Simulation summary

Task: estimate the optB88-vdW result for Hf₄ZrN₅ in I4/m (remark: doubtful).
Answer: D(E) averaged from about 0.2 eV below to about 0.2 eV above EF 0.310 states/eV per atom

Q: What does r2SCAN give for TiNi in P4/mmm?
A: The D(E) averaged from about 0.2 eV below to about 0.2 eV above EF is 1.295 states/eV per atom, the average Fermi velocity is 3.402 10⁵ m/s and the relative energy E_rel vs. the CsCl-type polymorph is 22.65 meV per atom.

Task: estimate the optB88-vdW result for Nb₃Al in R3̄m.
Answer: D(E) averaged from about 0.2 eV below to about 0.2 eV above EF 0.800 states/eV per atom and average Fermi velocity 4.621 10⁵ m/s

Task: estimate the PBE result for Mo₃Ti in Cmmm.
Answer: D(E) averaged from about 0.2 eV below to about 0.2 eV above EF 0.903 states/eV per atom, average Fermi velocity 4.269 10⁵ m/s, Hill shear modulus 87.99 GPa, Young's modulus E in the Hill approximation 232.0 GPa, unscreened plasma energy averaged over polarisation directions 6.434 eV and (ρλ)_avg over directions 7.001 10⁻¹⁶ Ω m²

Q: What does PBEsol give for Sn₄Ag₄LaGd in P4mm (remark: doubtful)?
A: The D(E) averaged from about 0.2 eV below to about 0.2 eV above EF is 0.562 states/eV per atom and the spin polarization near EF is -32.00 %.

Task: estimate the PBEsol result for Ni₂PdIrSi₂Ge₂ in Pm.
Answer: D(E) averaged from about 0.2 eV below to about 0.2 eV above EF 0.301 states/eV per atom

Q: What does PBE give for VMnO₄ in Cmmm ((001) biaxial strain, ε = +2%) (remark: doubtful)?
A: The D(E) averaged from about 0.2 eV below to about 0.2 eV above EF is 0.439 states/eV per atom, the spin polarization near EF is 10.69 % and the strain energy is 7.728 meV per atom.

Task: estimate the PBEsol result for CoNiSi2 in P4/mmm (-2.4% biaxial strain in the (100) plane).
Answer: D(E) averaged from about 0.2 eV below to about 0.2 eV above EF 0.541 states/eV per atom, strain energy 4.642 meV per atom and mean biaxial stress (tension positive) -2.302 GPa

Q: What does PBEsol give for Cu₃Ru₅ in Im3̄m (under 8 GPa)?
A: The D(E) averaged from about 0.2 eV below to about 0.2 eV above EF is 1.472 states/eV per atom, the spin polarization near EF is 47.98 % and the largest single-site spin moment (m_max) is 1.127 μB.

Q: What does LDA give for L12 PtNi₃ in Pm3̄m?
A: The D(E) averaged from about 0.2 eV below to about 0.2 eV above EF is 1.695 states/eV per atom, the spin polarization near EF is -55.96 %, the Hill shear modulus is 109.0 GPa, the Young's modulus E in the Hill approximation is 287.8 GPa, the C11 is 349.4 GPa and the C12 is 225.3 GPa.

In the lab, HfN (Fm-3m) shows a shear modulus of 174 GPa (rock salt), a Young's modulus of 530 GPa (fcc), a C11 of 679 GPa (rock salt) and a C12 of 119 GPa (295 K, neutron scattering).
Q: What does vdW-DF-cx give for rock-salt HfN in Fm-3m?
A: The D(E) averaged from about 0.2 eV below to about 0.2 eV above EF is 0.297 states/eV per atom, the average Fermi velocity is 11.21 10⁵ m/s, the Hill shear modulus is 158.6 GPa, the Young's modulus E in the Hill approximation is 400.5 GPa, the C11 is 608.7 GPa and the C12 is 117.6 GPa.

Task: estimate the WC result for InZnNiSb in P3m1 ((0001) biaxial strain, ε = +0.5%).
Answer: D(E) averaged from about 0.2 eV below to about 0.2 eV above EF 0.399 states/eV per atom and average Fermi velocity 7.631 10⁵ m/s

Q: What does LAK give for BiPt in P6₃/mmc (keeping the PtSn lattice)?
A: The D(E) averaged from about 0.2 eV below to about 0.2 eV above EF is 0.387 states/eV per atom and the average Fermi velocity is 9.917 10⁵ m/s.

Task: estimate the PBEsol result for ScLuPCl in R3m.
Answer: D(E) averaged from about 0.2 eV below to about 0.2 eV above EF 0.401 states/eV per atom and average Fermi velocity 4.304 10⁵ m/s

Q: What does PBE give for ZrSnTe in P4/nmm?
A: The D(E) averaged from about 0.2 eV below to about 0.2 eV above EF is 0.255 states/eV per atom, the Hill shear modulus is 53.42 GPa, the Young's modulus E in the Hill approximation is 132.0 GPa, the C11 is 138.3 GPa, the C12 is 66.59 GPa and the C13 is 43.61 GPa.

Q: What does PBEsol give for monoclinic WP₂ (+0.8% [010] uniaxial strain)?
A: The D(E) averaged from about 0.2 eV below to about 0.2 eV above EF is 0.278 states/eV per atom, the strain energy is 0.823 meV per atom and the uniaxial tensile stress (negative in compression) is 2.330 GPa.